Zr (Fm-3m); revPBE; bulk elastic modulus: 87 GPa [experimental value: Zr (P63/mmc): bulk modulus = 89.8 GPa]
scandium aluminum carbide (ScAl3C3) (P63/mmc); DFT (PBE) (remark: doubtful: so small a gap may close between the k-points); calculated band gap: 0.02 eV
Hf2TiCN2 (Imm2), +1.5% biaxial strain in the (001) plane; SevenNet-0 (machine-learned potential); strain energy: 6.936 meV atom⁻¹; direction-averaged in-plane stress σip (positive for tension): 6.476 GPa
Hf2CN (R-3m), -2% biaxial strain in the (0001) plane; DFT (PBEsol); a-axis length: 3.154 Å; length of lattice vector c: 15.96 Å; mass per unit volume: 13.87 g/cm^3; average distance from each atom to its closest neighbor: 2.250 Å; shortest N–X distance (X in the first shell): 2.266 Å; longest N bond length in the first coordination shell: 2.266 Å
SnSi3 (P-4m2), on the lattice of GeSi3; DFT-LDA; bulk elastic modulus: 127 GPa
InSe, sheet, +1% biaxial strain in its plane; HSE06@PBE; calculated smallest direct gap: 2.778 eV
TiVW2N2 (C2221); WC; calculated band gap: 0.00 eV
Ge3Si5 (Amm2); MACE-MPA-0 (machine-learned potential); formation enthalpy: 0.01 eV atom⁻¹
SiC (silicon carbide) (P63/mmc), -2% uniaxial strain along [11-20]; DFT (PBE); density of electronic states g(E) within roughly 0.2 eV on either side of the Fermi level: 0.114 states/eV per atom; strain energy: 5.994 meV atom⁻¹; σ_uniaxial (tensile > 0): -11.22 GPa
RbKSn2O3 (R-3m), -0.5% biaxial strain in the (0001) plane; HSE06@PBE; calculated smallest direct gap: 1.599 eV
Al4NPAs2 (R3m); B3LYP; calculated band gap: 0.86 eV
cobalt nickel silicide (CoNi4Si10) (R-3m); MACE-MPA-0 (machine-learned potential); bulk elastic modulus: 174 GPa
indium gallium aluminum oxide (InGaAl2O6) (Cm), -3% biaxial strain in the (010) plane; PET-OMat-S (machine-learned potential); volume per atom: 10.7 Å³ per atom
vacancy-ordered double perovskite cesium hexachlorostannate (Fm-3m), -0.75% biaxial strain in the (001) plane; r2SCAN meta-GGA; strain energy: 0.381 meV atom⁻¹; direction-averaged in-plane stress σip (positive for tension): -0.155 GPa
FeVO4 (Cmcm), +2.25% shear strain between [001] and [010]; r2SCAN0 (remark: not the ground state); maximum spin magnetic moment on a single atom: 4.312 μB [experimental value: unstrained FeVO4 (P-1): ordered moment = 4.51 μB (for Fe, the largest of three sites, along the ellipse's major axis, at 2 K, by neutron diffraction)]
IrTe2 (iridium ditelluride) (P-3m1); DFT (PBEsol); density of electronic states g(E) within roughly 0.2 eV on either side of the Fermi level: 0.570 states/eV per atom; average Fermi velocity: 5.972 10⁵ m/s
S (Pbam); DFT-LDA; volume per atom: 18.8 Å³ per atom [experimental value: S (Fddd): volume = 25.76 Å³/atom (298 K, diffraction)]
rhombohedral scandium fluoride (R-3c); PET-OMat-S (machine-learned potential); volume per atom: 16.8 Å³ per atom [experimental value: ScF3 (Pm-3m): volume = 16.15 Å³/atom (300 K, diffraction)]
MgZnGe2O6 (R3); GW (G₀W₀@PBEsol); calculated band gap: 5.42 eV
HfZrSi2O8 (I-4m2); DFT (PBE); a-axis length: 6.649 Å; length of lattice vector c: 6.018 Å; mass per unit volume: 5.666 g/cm^3; average distance from each atom to its closest neighbor: 1.723 Å; shortest Zr–X distance (X in the first shell): 2.145 Å; longest Zr bond length in the first coordination shell: 2.286 Å
tantalum niobium tungsten carbide (Ta2Nb2WC5) (R-3m), -2% biaxial strain in the (0001) plane; r2SCAN meta-GGA; volume per atom: 10.8 Å³ per atom
clinopyroxene CaCoSi2O6, -2% uniaxial strain along [010]; PBEsol+U; maximum spin magnetic moment on a single atom: 2.652 μB [experimental value: unstrained CaCoSi2O6 (C2/c): ordered moment = 3.3 μB (for Co, neutron powder diffraction)]
SbBN2 (P-6m2); rev-vdW-DF2; density of electronic states g(E) within roughly 0.2 eV on either side of the Fermi level: 0.412 states/eV per atom; average Fermi velocity: 3.535 10⁵ m/s
Al2PSb (R3m), at 8 GPa; DFT-LDA (remark: doubtful: the gap is so narrow that the bands may be crossed or inverted); calculated smallest direct gap: 0.716 eV